First-principles data

Within r2SCAN, Ag2Cd2InGa [Pm] (+3.6% biaxial strain in the (001) plane) is found to have a cell length a of 5.738 Å, a lattice constant b of 3.188 Å, a unit cell dimension c of 6.848 Å, a mass density of 8.306 g/cm³, a mean NN distance of 2.837 Å and a shortest Cd nearest-neighbour distance of 2.882 Å.
Pb2Se3 [R-3c] was studied in r2SCAN+rVV10, where its cell volume per atom equals 30.4 Å³/atom.
Cs2CrClBr5 [I4mm] (in the ferromagnetic phase) was studied in WC, where its density of electronic states g(E) within roughly 0.4 eV on either side of the Fermi level equals 0.926 states/eV per atom, its spin polarization near E_F equals 47.82 % and its highest spin moment of any atom equals 2.186 μ_B.
Within SG4, HgGaSbSe [R3m] is found to have a minimum optical phonon frequency ω_min at the Γ point (imaginary modes negative) of 26.65 cm^-1.
MnRh2In4 [P4/mmm] was studied in MACE-MPA-0 (machine-learned potential), where its cell volume per atom equals 19.2 Å³/atom.
MoPO5 [C2/c] (at 8 GPa) was studied in PBEsol, where its magnetic moment equals 0.13 μB/atom.
Within PBEsol, RhCoRu2Ni2 [Cm] (at p = 16 GPa) is found to have a cell length a of 5.129 Å, a lattice constant b of 8.146 Å, a unit cell dimension c of 6.663 Å, a mass density of 11.70 g/cm³, a mean NN distance of 2.466 Å and a shortest Rh nearest-neighbour distance of 2.510 Å.
SrHOI [C2/m] was studied in PBEsol, where its low-frequency dielectric constant equals 7.5.
EuPt4Ag [F-43m] was studied in HSE06 (remark: not the ground state), where its formation energy equals -0.60 eV per atom.
NiPt2AgAl4 [Pmmm] was studied in LDA (remark: doubtful: it includes the strain energy of another functional's geometry), where its formation energy equals -0.66 eV per atom.
Within r2SCAN, Na5NpO6 [C2/m] is found to have a low-frequency dielectric constant of 11.2.
Sc3BiO [Pm-3m] (on the lattice of Sc3InO) was studied in PBEsol, where its K_0 equals 117 GPa.
Within PET-OMat-S (machine-learned potential), Ta3W3Mo2 [Immm] (remark: without LO-TO splitting) is found to have a highest-frequency Γ mode without LO–TO splitting of 239 cm^-1.
Experimentally, HfO2 (Fm-3m) has a = 5.11 Å (cubic) and a density of 10.3 g/cm³ (fluorite, high-temperature phase). Within r2SCAN, fluorite HfO2 is found to have a cell length a of 5.034 Å, a mass density of 10.96 g/cm³, a mean NN distance of 2.180 Å and a minimum nearest-neighbour distance for Hf of 2.180 Å.
SrFeSb2O6 [R3] was studied in PBEsol, where its C44 equals 39.19 GPa, its highest spin moment of any atom equals 3.645 μ_B, its Poisson's ratio (Voigt–Reuss–Hill average) equals 0.332, its polycrystalline P-wave velocity equals 4.086 km/s, its S-wave velocity of the polycrystalline material equals 2.050 km/s and its Debye temperature from elastic constants equals 280.8 K.
As measured, unstrained Ag2CO3 (P21/m) has a volume of 12.57 Å³/atom (diffraction). Within HSE06, Ag2CO3 [P21/m] (+2% uniaxial deformation along [001]) is found to have a cell volume per atom of 13.7 Å³/atom.
Within LDA, CrWN2 [Cm] (-2.25% equibiaxial strain in (001)) is found to have a magnetic moment of 0.00 μB/atom.
Within r2SCAN, Ti3Ir2NiIn2Si [Amm2] is found to have a cell length a of 3.031 Å, a lattice constant b of 12.51 Å, a unit cell dimension c of 7.416 Å, a mass density of 9.973 g/cm³ and a mean NN distance of 2.531 Å.
In experiments on Si0.5Ge0.5 (alloy, amorphous), the optical gap is 1.43 eV (film, hydrogenated a-Si,Ge:H, about 50 at.% Ge, magnetron sputtered, Tauc plot). SiGe [P-6m2] (+1.5% equibiaxial strain in (10-10)) was studied in HSE06, where its calculated band gap E_g equals 0.94 eV.
Al2SbBi [P-4m2] (in the Ga2SbBi lattice) was studied in LDA, where its K_0 equals 54 GPa.
When HgSe (F-43m) is measured, the volume is 28.15 Å³/atom (diffraction). cinnabar-type HgSe [P3221] was studied in rev-vdW-DF2, where its cell volume per atom equals 26.5 Å³/atom.
C11b NbSi2 [I4/mmm] (+4.5% shear strain between [100] and [001]) was studied in LDA, where its density of electronic states g(E) within roughly 0.2 eV on either side of the Fermi level equals 0.323 states/eV per atom, its Fermi velocity averaged over the Fermi surface equals 6.619 10⁵ m/s, its energy relative to the unstrained structure equals 16.75 meV per atom and its shear stress τ equals 8.469 GPa.
Within PBEsol, PbCdSn2Se4 [I4/mmm] (in the PbCdSn2S4 lattice) is found to have a calculated band gap E_g of 0.00 eV.
MoPd4 [I4/m] was studied in PBEsol+SOC, where its density of electronic states g(E) within roughly 0.2 eV on either side of the Fermi level equals 0.836 states/eV per atom.
Ca2MgAg4Ga3 [P-4m2] was studied in HSE06, where its density of electronic states g(E) within roughly 0.2 eV on either side of the Fermi level equals 0.378 states/eV per atom.
CoGe4 [P3121] was studied in HSE06, where its cell volume per atom equals 16.0 Å³/atom.
Co3Pt5 [P4/mmm] was studied in PBEsol+SOC, where its magnetic moment equals 0.90 μB/atom.
Within PBEsol, brownmillerite Ba2In2O5 (-0.5% equibiaxial strain in (001)) is found to have an energy relative to the unstrained structure of 0.535 meV per atom and a ⟨σ_∥⟩ (tension positive) of -0.915 GPa.
Experiment gives KTaO3 (Pm-3m) a volume of 12.69 Å³/atom (298 K, diffraction). KTaO3 [Pm-3m] (Pm-3m starting model) was studied in r2SCAN, where its cell volume per atom equals 12.8 Å³/atom.
CaSiN2 [I-42d] was studied in r2SCAN, where its formation energy equals -1.47 eV per atom.
Within r2SCAN, Nb4GaC2 [R-3m] (+1% uniaxial strain along [11-20]) is found to have a unit cell dimension c of 35.25 Å, a mass density of 7.654 g/cm³, a mean NN distance of 2.275 Å, a shortest Ga nearest-neighbour distance of 2.839 Å, a d_max from Ga to its first coordination shell of 3.170 Å and an average lateral strain of -0.280 %.
In experiments on unstrained Cu3AsSe4 (I-42m), the density is 5.61 g/cm³. Within r2SCAN, Cu3AsSe4 [P-43m] (-2% uniaxial deformation along [001]) is found to have a mass density of 5.649 g/cm³, a mean NN distance of 2.391 Å, a shortest As nearest-neighbour distance of 2.479 Å, a d_max from As to its first coordination shell of 2.479 Å and an average lateral strain of 0.797 %.